DFT results

crystal & space group & case & method & remark & result & measured \\
\hline
NbS & P-6m2 & - & phonons alone in PBEsol, at 300 K & - & mean free path of electrons at 300 K 5.2 nm & - \\
BaCaAu2 & Pmmn & - & r²SCAN & - & energy of formation -0.79 eV per atom & - \\
CaMoB4 & P6/mmm & - & GGA-PBEsol & - & volume 9.8 Å³ per atom & - \\
hexagonal SrPd2Ga & P63/mmc & - & r2SCAN, for the best-conducting or the mean polarisation & above a zero of ε1 at 6.55 eV that is too damped to count & energy of the lowest plasmon for the best-conducting or the mean polarisation 10.57 eV & - \\
Sr3Mg & Pm-3m & - & r²SCAN & - & density 2.60 g/cm³; cohesive energy 1.72 eV/atom; states at Fermi level 1.56 per eV per atom & - \\
tetragonal Cs3PdH4F & P4/mmm & - & r2SCAN+rVV10 & - & calculated band gap 2.31 eV & - \\
tetragonal SrAl2Se4 & I422 & temperature: 300 & r²SCAN & - & lattice thermal conductivity in its best direction at 300 K by the Boltzmann equation in r2SCAN 4.19 W/(m K); mean lattice thermal conductivity with one isotope of each element at 300 K by the Boltzmann equation in r2SCAN 2.20 W/(m K); share of the heat-carrying phonons' scattering that is by four-phonon collisions at 300 K by the Boltzmann equation in r2SCAN 11 %; free path beyond which half of the heat is carried at 300 K by the Boltzmann equation in r2SCAN 11.6 nm & - \\
Zn2(TeO3)Cl2 & P21/c & - & r2SCAN+D4 & - & lowest optical vibration at Γ 42 cm⁻¹; highest vibration at Γ, with the longitudinal shift 804 cm⁻¹; least principal static permittivity 6.95 & - \\
Au2Pb & Fd-3m & - & r2SCAN with spin-orbit coupling & - & inversion energy by r2SCAN (negative if inverted) -1.95 eV & - \\
monoclinic Tl4Sn2SiO3(PO4)2 & P21 & - & r2SCAN+rVV10 & - & energy of formation -1.91 eV per atom & - \\
orthorhombic YCd3 & Cmcm & - & r²SCAN & - & energy of formation -0.33 eV per atom & - \\
tetragonal Li2(OH)F & I4mm & - & r2SCAN+rVV10 & - & hole mass in the heaviest direction 11.94 mₑ; holes' distance to the next band at their edge 0.00 eV; electrons' least distance to the next band, among the states near their edge 4.50 eV; holes' least distance to the next band, among the states near their edge 0.00 eV; mean hole mass within the layers 10.31 mₑ & - \\
NbTeI & R3m & - & an independent-particle absorption spectrum (r2SCAN+rVV10, shifted to G0W0's gap) & - & absorption coefficient at 1064 nm 0.00 per μm; birefringence at 1064 nm 1.136; refractive index at 1064 nm 4.01; calculated height of the onset of absorption above the band gap 0.57 eV & - \\
rhombohedral Ti4GaC3 & R-3m & - & phonons alone in PBEsol, at 300 K & - & mean free path of electrons at 300 K 12.6 nm & - \\
tetragonal La2ThO4Te & P4/nmm & temperature: 300 & r²SCAN & - & free path beyond which half of the heat is carried at 300 K by the Boltzmann equation in r2SCAN 16.5 nm & - \\
rhombohedral KGeCl3 & R3c & - & r²SCAN & - & volume 31.7 Å³ per atom & - \\
rhombohedral Ti5N4S & R-3m & - & GGA-PBEsol & - & energy of formation -1.78 eV per atom & - \\
SbSBr & Pnma & - & r2SCAN+D4 & - & volume 27.2 Å³ per atom & volume = 26.18 Å³/atom (diffraction) \\
MgZn7 & P-6m2 & wavelength: 532, thickness: 10 & PBEsol, from the optical spectrum & - & plasma energy of the free electrons 7.66 eV & - \\
hexagonal Zr3Nb2NiBi3 & P63/mcm & - & a learned potential, quasi-harmonic to first order, on a structure that the potential relaxed and DFT didn't & - & mean linear thermal expansion at 300 K by a learned potential 10.4 10⁻⁶/K; mean linear thermal expansion from 300 to 1000 K by a learned potential 10.7 10⁻⁶/K; mean Grüneisen parameter at 300 K by a learned potential 2.05; thermal pressure coefficient at 300 K by a learned potential 4.03 MPa/K; thermal expansion along a at 300 K by a learned potential 9.9 10⁻⁶/K; thermal expansion along b at 300 K by a learned potential 9.9 10⁻⁶/K & - \\
Li3Si & P63/mmc & - & r²SCAN & - & energy of formation -0.13 eV per atom & - \\
tetragonal AcBiTe & I4/mmm & wavelength: 555, thickness: 200 & GGA-PBEsol & - & least plasma energy over polarisations 1.62 eV; ratio of the second-greatest to the greatest of the three principal plasma energies 1; reflectance at 555 nm 31 %; plasmonic quality −ε1/ε2 at 555 nm 0.00; lightness L* 62; redness a* -6 & - \\
monoclinic ordered Ga0.75Al0.25S & P21/m & - & r²SCAN & - & density-of-states mass of the electrons 1.13 mₑ; electron mass in the lightest direction 0.48 mₑ; electron mass in the heaviest direction 0.95 mₑ; electrons' distance to the next band at their edge 0.04 eV; density-of-states mass of the holes 2.51 mₑ; hole mass in the lightest direction 0.29 mₑ & - \\
Li(NH3)I & Cmc21 & - & vdW-DF3-opt2 & - & density 2.65 g/cm³; energy above competing phases -56 meV/atom & - \\
hexagonal K2O2 & P-62m & - & r²SCAN & - & volume 17.9 Å³ per atom & K2O2 (Cmce): volume = 19.10 Å³/atom (diffraction) \\
trigonal NbBS & P-3m1 & - & r2SCAN+rVV10 & - & volume 14.1 Å³ per atom & - \\
cubic Zr2CoCu & Fm-3m & - & r²SCAN & - & calculated band gap 0.00 eV & - \\
orthorhombic LiAlBr4 & Cmcm & - & HSE & - & calculated band gap 5.10 eV & - \\
tetragonal KAcO2 & I41/amd & - & r²SCAN & without LO-TO splitting & top optical phonon 382 cm⁻¹ & - \\
rhombohedral Hf3ON2 & R-3m & - & r²SCAN & - & calculated band gap 0.00 eV & - \\
cubic LiLuNiSn & F-43m & - & r2SCAN+rVV10 & - & net moment 0.00 μB per atom & - \\
rhombohedral Ac2CCl2 & R-3m & - & r2SCAN+rVV10, averaged at 300 K & - & mean hole mass 2.11 mₑ & - \\